Simulation summary

crystal, space group, case, method, remark, electron work function [eV], lab value
nickel monosilicide (001) surface, #59, 14.0 Å thick, DFT (r2SCAN), -, 4.6, NiSi (Pnma): work function = 4.7 eV
graphite (C), P63/mmc, "sheet, 4 layers", DFT (r2SCAN), -, 4.4, "C (graphene monolayer, P63/mmc): work function = 4.4 eV (monolayer, UPS)"
hcp cesium (0001) surface, -, 17.6 Å thick, DFT-LDA, -, 2.3, Cs (Im-3m): work function = 1.95 eV (approximate value)
Ta₂Nb₃CN₄ (110) surface, #139, 4.4 Å thick, DFT (PBEsol), -, 3.4, -
InBi, F-43m, "(110) surface, 7.1 Å film", DFT (PBEsol), -, 4.3, -
TiCo₂Be (110) surface, #225, 7.9 Å thick, DFT (PBEsol), -, 4.6, -
SrCaPBr, -, "(110) film, about 9 Å thick (on the ordered crystal's own axes), with Zn for the outermost Ca", hybrid DFT (HSE06), doubtful: this k-mesh is coarse for a metal, 4.3, -
CoNiGeSi, Pmn21, "(010) surface, 5.3 Å film", DFT (PBE), -, 4.7, -